crystal, symmetry, system, expt., method, remark, result
Al2NP (11-20) surface, R3m, 5.2 Å film, -, GGA-PBEsol, -, electron affinity 4.44 eV
ordered ZnS0.5Se0.5 (11-20) surface, P3m1, 3.9 Å film, -, GGA-PBEsol, -, surface energy 0.34 J/m2
GaNbS2Se2, Pm, -, -, r2SCAN+D3(BJ), doubtful: the gap is so narrow that the bands may be inverted, hole mass (harmonic mean over directions) 0.266 m_e
tricobalt tetraselenide (Co3Se4), C2/m, "(001) slab, 15.8 Å film", -, rSCAN, doubtful: it includes the strain energy of another functional's geometry, surface energy 1.23 J/m2
ordered Ta0.5Nb0.5N, P-6m2, -, -, SevenNet-l3i5 (machine-learned potential), -, bulk modulus 335 GPa
Y2In (11-20) surface, P6_3/mmc, 8.0 Å film, -, GGA-PBE, -, density of states within about 0.2 eV of the Fermi level 1.295 states/eV per atom
tetragonal palladium(II) fluoride, -, -, "formation enthalpy = -495 kJ/mol (at 298 K, by solution calorimetry)", vdW-DF-cx, doubtful: it includes the strain energy of another functional's geometry, energy of formation -1.13 eV/atom
PdNi3, Pmmm, -, -, GGA-PBEsol, -, density of states within about 0.2 eV of the Fermi level 1.634 states/eV per atom; spin polarisation near the Fermi level -78.68 %; largest spin moment on one atom 0.743 μB
zinc-blende GaN, F-43m, "(110) surface, 6.4 Å film", GaN (P63mc): ionisation energy = 7.5 eV (p-type; sum of electron affinity and band gap), DFT-LDA, -, ionization energy 6.10 eV
calcium disilicide (CaSi2), Fddd, -, -, SCAN, doubtful, density of states within about 0.4 eV of the Fermi level 0.248 states/eV per atom
ordered Mg0.5Zn0.5S0.5Se0.5 (11-20) surface, P3m1, 4.0 Å film, -, GGA-PBEsol, -, mean distance to the nearest neighbour 2.316 Å; distance between the film's outermost nuclei 2.659 Å; shortest distance between two atoms 2.249 Å
MgAg2La (110) surface, Fm-3m, 7.6 Å film, -, r2SCAN+D4, -, density of states within about 0.2 eV of the Fermi level 0.639 states/eV per atom